Calculated properties

wurtzite MgSe [P63mc], -0.75% biaxial strain in the (11-20) plane | r2SCAN+rVV10 | volume 26 A^3/atom
In₃Ga₂As₄P [R3m] | DFT-r2SCAN | volume 26 A^3/atom
PtSeSO8 [Cm] | MACE-MPA-0+D3(BJ) (machine-learned potential) | volume 15 A^3/atom
MgRuPdIn [F-43m], (111) in-plane biaxial strain of -1.6% | DFT-HSE06 | volume 16 A^3/atom
TaPt [P4/mmm] | DFT-r2SCAN | volume 16 A^3/atom
Rb₂HfBr₄I₂ [C2/m] | PET-OMat-S (machine-learned potential) | volume 41 A^3/atom
Mg4GeSe3S2 [Cm] | DFT-HSE06 | volume 20 A^3/atom
SiGe₄C [P3m1] | DFT-HSE06 | volume 19 A^3/atom
ScTeBr [C2/m] | r2SCAN+D3(BJ) | volume 35 A^3/atom
ZrS₂ [R-3m] | r2SCAN+D3(BJ) | volume 23 A^3/atom
InAlPAs [Pmm2] | rMS-RPBEl | volume 25 A^3/atom
NiAs-type MgTe, (0001) in-plane biaxial strain of +0.5% | r2SCAN+D3(BJ)-ATM | volume 26 A^3/atom [measured: unstrained MgTe (P63mc): volume = 32.42 Å³/atom (diffraction)]